Calculated properties

Compound  Space group  Functional  Formation energy [eV/atom]  experimental value
orthorhombic barium iodide  Pnma  r2SCAN  -2.09  formation enthalpy -602 kJ/mol (298 K)
ordered K₀.₅Na₀.₅PtTe₂  Cm  PBE  -0.56  -
Mn3Fe5Co8  P4/mmm  r2SCAN  -0.22  -
BaPa₂O₆ (barium protactinium oxide)  Immm  r2SCAN  -3.72  -
YCoGa2  Cmcm  r2SCAN  -0.51  -
SrBiO2Br  I4mm  PBE  -1.90  -
GdFe₃CoB (gadolinium iron cobalt boride)  P6/mmm  r2SCAN  -0.16  -
La₂CuTiO₆ (lanthanum copper titanium oxide)  P1̄  r2SCAN  -3.07  -
copper zinc tin sulfide (Cu₂ZnSnS₄)  Pm  r2SCAN  -0.49  Cu2ZnSnS4 (I-4): formation enthalpy -467.6 kJ/mol
BaOs₂O₆ (barium osmium oxide)  Fm3̄m  r2SCAN  -1.56  -
Cs₂YbCl₄ (cesium ytterbium chloride)  I4/mmm  r2SCAN  -2.47  -
CoAlO₄H₂  Pmc2₁  r²SCAN+rVV10  -1.90  -
layered LiFeO2  R-3m  r2SCAN  -1.87  LiFeO2 (alloy, Fm-3m): formation enthalpy -750.7 kJ/mol (solution calorimetry)
SrGeN₂  P2₁2₁2₁  r2SCAN  -0.71  -
BiNp₂O₂ (bismuth neptunium oxide)  I4/mmm  PBE  -2.00  -
CoCrN₂ (cobalt chromium nitride)  I4̄2d  r²SCANh  -0.34  -
MnTcO3  R-3  r²SCAN+U  -1.82  -
VZn3  P4/mmm  r2SCAN  -0.11  -
ordered Cd₀.₅Zn₀.₅Cr₂S₄  F4̄3m  r2SCAN  -1.04  -
Cs₂Pd₃Se₄ (cesium palladium selenide)  Fmmm  PBE  -0.76  -
CaCd₂P₂ (calcium cadmium phosphide)  P3̄m1  r2SCAN  -0.72  -
Y₂CaTe₂Se₂  P2/m  HSEsol  -1.94  -
Mg₃Nb₂O₈ (magnesium niobium oxide)  Cmce  HSE06  -2.80  -
Mn11ZrSi16O48  C222  r²SCAN+U+rVV10  -2.75  -